DFT results

HSE predicts that a neutral missing oxygen atom in CsNbTeO6 (space group P4_122, No. 91) has a change in net magnetic moment per vacancy of 0.00 μ_B.
r²SCAN+rVV10 gives B1 LaAs a mean atomic volume of 29.4 Å^3/atom. In the lab, LaAs (Fm-3m) shows a volume of 29.09 Å³/atom (diffraction).
r²SCAN gives Li5Ti2TaSi3O15 (space group Cmme, No. 67) a net spin moment of 0.00 μB/atom.
HSE gives Y2MgGeO6 (space group P2_1/c, No. 14) a mean atomic volume of 10.9 Å^3/atom.
r²SCAN gives Lu5TaN6 (space group C2/m, No. 12) a ΔHf of -1.93 eV atom⁻¹.
HSE predicts that CuZnAl2GeSi2BN8 (space group Pc, No. 7) has a mean atomic volume of 9.7 Å^3/atom.
HSE gives Al3AsS3 (space group Pmn2_1, No. 31) a theoretical band gap Eg of 2.43 eV.
r²SCAN gives Ca3Al2Ge3O12 (space group Ia-3d) a ΔHf of -2.78 eV atom⁻¹.
GGA-PBEsol gives Ba3TiO5 (space group I4/mcm) a bulk modulus B0 of 76 GPa.
r²SCAN+rVV10 gives Au2SiS3 (space group P-1, No. 2) a ρ of 6.18 g cm⁻³, an energy above the lowest-energy combination of other phases of 71 meV/atom and an E_coh of 3.95 eV atom⁻¹.
r²SCAN predicts that the ZrSF2(001) surface (space group Pmma, No. 51) has an E_surf of 0.53 J/m2.
r²SCAN predicts that the AlW(PO4)3(11-20) surface (space group R-3, No. 148) has an E_surf of 0.92 J/m2.
HSE gives Ga3AlO6 (space group Ia-3) a theoretical band gap Eg of 4.88 eV. In experiments on Al0.5Ga1.5O3 (alloy, monoclinic beta, C2/m), the band gap is 5.15 eV (film, XPS energy loss onset).
HSE predicts that Mg8Hg7RhTe16 (space group R3m, No. 160) has a theoretical band gap Eg of 0.83 eV.
HSE predicts that PbHg6Al8Te20 (space group P1, No. 1) has a theoretical band gap Eg of 0.94 eV.
r²SCAN+rVV10 gives ZrTe3 (space group P21/m) a mean atomic volume of 29.5 Å^3/atom. When it is measured, the volume is 28.95 Å³/atom (293 K, diffraction).
r²SCAN predicts that the CoGaAl2O6(10-1) surface (space group P2/c, No. 13) (without spin polarization) has an E_surf of 2.13 J/m2.
band alignment in G0W0 (on r²SCAN's bands) predicts that the (001) surface of TiNb2MoO10 (space group P21/m) (remark: about 0.7 eV more on a face of like energy) has a G0W0 ionization potential of 8.69 eV and a G0W0 electron affinity of the most stable surface of 5.08 eV.
r²SCAN predicts that MnFe3N4 (space group P4mm, No. 99) has a mean atomic volume of 9.2 Å^3/atom.
HSE predicts that Cu8Mo3O16(SO4) (space group Pm, No. 6) has a ΔHf of -1.25 eV atom⁻¹.
r²SCAN predicts that Sr2TiSiO6 (space group Fm-3m, No. 225) has a net spin moment of 0.00 μB/atom.
r²SCAN predicts that the GaIrO4(100) surface (space group Cmmm, No. 65) has a WF of 6.69 eV.
HSE gives Ni2SiO4 olivine a maximum on-site magnetic moment of 1.73 μ_B, a μ0M of 0.00 T and a lowest energy among non-FM spin configurations, referenced to FM of -3 meV per magnetic atom. When it is measured, the ordered moment is 2.08 μB (for Ni, the larger of two sites' moments, at 2 K, by neutron diffraction, on a powder).
DFT-LDA gives the Rb2BaSiO4(110) surface (space group C2/m, No. 12) an E_surf of 0.51 J/m2.
r²SCAN predicts that the monoclinic Ga2O3(100) surface has an E_surf of 0.68 J/m2.
r²SCAN gives the (10-12) surface of CoAl3 (space group P63/mmc) (no spin) a WF of 4.20 eV.
HSE gives CdTe (space group Pm-3n) a theoretical smallest direct band-gap energy Eg,dir of 1.53 eV and a bandgap calculated with spin–orbit coupling (SOC) of 1.35 eV. As measured, CdTe (F-43m) has a band gap of 1.44 eV. As measured, CdTe (sphalerite, F-43m) has a band gap of 1.5 eV (at Γ).
r²SCAN gives Zr12O4N9 (space group R-3m) a ρ of 6.98 g cm⁻³, an energy above the lowest-energy combination of other phases of 122 meV/atom, an E_coh of 7.11 eV atom⁻¹ and an electronic density of states at the Fermi level N(EF) of 0.29 per eV per atom.
r²SCAN gives KVO3 (space group Pbcn, No. 60) a net spin moment of 0.00 μB/atom.
r²SCAN gives the (113) surface of Li3Zn4NbSe4S4 (space group P-4) (remark: perhaps lowered by a distortion) an E_surf of 0.50 J/m2.
HSE gives Y2Mg3Ge3O12 (space group I41/acd) a theoretical band gap Eg of 5.31 eV.
r²SCAN+D4 gives Te3SO12 (space group P2_1, No. 4) a bulk modulus B0 of 58 GPa.